KYP4O12 (P21): calculated and measured properties

Volume
- calculated, r2SCAN meta-GGA: 13.14 Å³/atom
- experiment: 13.05 Å³/atom (298 K, diffraction)